DFT results

When cubic BaFeO3 (uniaxially strained by -1.2% along [001]) is calculated with TM, the net magnetic moment is 0.7 μB per atom. In experiments on unstrained BaFeO3 (cubic perovskite, Pm-3m), the saturation moment per atom is 0.7 μB (powder, in a saturating field, magnetisation). When Co2HfZr2S8 [C2/m, No. 12] (in the Mn2HfZr2S8 lattice) is calculated with DFT-LDA, the net magnetic moment is 0.1 μB per atom. We ran v2-sregTM on MnB4 (manganese tetraboride) [Immm, No. 71] (ε_biax = +2.4% in the (100) plane) and found that its net magnetic moment is 0.1 μB per atom. When PdNi6 [C2/m, No. 12] is calculated with r2SCAN meta-GGA, the net magnetic moment is 0.7 μB per atom. We ran WC on Co5Pd [P-3m1, No. 164] and found that its net magnetic moment is 1.5 μB per atom. We ran PBEsol+U on LiFeSn2O6 [R3] (spins up-up-down) and found that its net magnetic moment is 0.2 μB per atom. When CrAlF6 [Fm-3m] is calculated with LDA+U, the net magnetic moment is 0.4 μB per atom. When RuCoCuAl [P4mm] (+3% shear strain between [001] and [110]) is calculated with vdW-DF, the net magnetic moment is 0.3 μB per atom. When SrVF6 [R-3m, No. 166] (ferromagnetic (0001) planes stacked antiferromagnetically) is calculated with GGA-PBEsol, the net magnetic moment is 0.0 μB per atom. We ran GGA-PBEsol on CoNi3Cu2 [P3m1, No. 156] (uniaxially strained by +1.2% along [11-20]) and found that its net magnetic moment is 0.5 μB per atom. We ran optB86b-vdW on PuSn2 [Cmmm, No. 65] and found that its net magnetic moment is 0.0 μB per atom. When VPd6In [P4/mmm, No. 123] (pressure: 5 GPa) is calculated with r²SCAN+D3(BJ), the net magnetic moment is 0.1 μB per atom.